At the DFT (PBE) level, Ag₂CuSn [P2₁/m] (+3% biaxial strain parallel to (001), zero out-of-plane strain) shows a density of electronic states g(E) within roughly 0.2 eV on either side of the Fermi level of 0.265 states/eV per atom.

According to DFT (PBEsol), Pd₃PtGe₂Ga₂ [Pm] (constrained to the Pd₃PtGe₂Si₂ lattice) has a nearest-neighbor distance averaged over all atoms of 2.480 angstrom and an average of the 8 shortest interatomic distances from the Ga site of 2.626 angstrom.

According to PBE+D3(BJ), AuAgO₈I₂ [R3m] has a volume of 31.7 A^3/atom.

At the HSE06@PBE level, ordered Rb₀.₅K₀.₅MgF₃ [Fm3̄m] shows a theoretical energy band gap of 9.59 eV.

According to optB88-vdW, manganese phosphorus trisulfide (MnPS₃) [C2/m] (+2.4% biaxial strain parallel to (001), zero out-of-plane strain) has a highest spin moment of any atom of 4.293 μB, an energy difference ΔE with respect to the unstrained lattice of 9.689 meV atom⁻¹ and a mean biaxial stress (tension positive) of 3.002 GPa. In the lab, unstrained MnPS3 (monoclinic layered, antiferromagnetic, C2/m) shows an ordered moment of 4.43 μB (for Mn, neutron powder diffraction).

According to hybrid DFT (HSE06), a nanosheet of ordered SnS₀.₅Se₀.₂₅Te₀.₂₅ (constrained to the Ge₄S₂SeTe lattice) has a theoretical energy band gap of 1.41 eV.

At the WC level, RuNiAl₄ [I4/mmm] shows a theoretical energy band gap of 0.00 eV.

According to SevenNet-l3i5 (machine-learned potential), CsLaCl₄ [R3̄m] has a bulk modulus of 19 GPa.